DFT results

| compound | space group | measured | functional | remark | result |
|---|---|---|---|---|---|
| orthorhombic In3VO4 | No. 44 | - | HSE | - | theoretical min. direct gap 1.664 eV |
| hexagonal beryllium selenide | No. 194 | BeSe (zincblende, F-43m): smallest direct gap = 5.5 eV (direct gap at zone centre) | HISS | - | theoretical min. direct gap 3.733 eV; hole effective mass (harmonic mean over directions) 0.369 m_e |
| MgZn2O3 | I-4m2 | MgZn2O3 (alloy, P63mc): band gap = 3.99 eV (film, optical transmission) | r²SCAN | - | theoretical min. direct gap 1.954 eV |
| trigonal ordered GaTe0.5Se0.5 | No. 164 | GaTe0.5Se0.5 (alloy, monoclinic, C2/m): band gap = 1.8 eV (nanostructure, photoluminescence) | HSE12s | doubtful: the result may owe much to the strain of another method's geometry | theoretical min. direct gap 1.067 eV |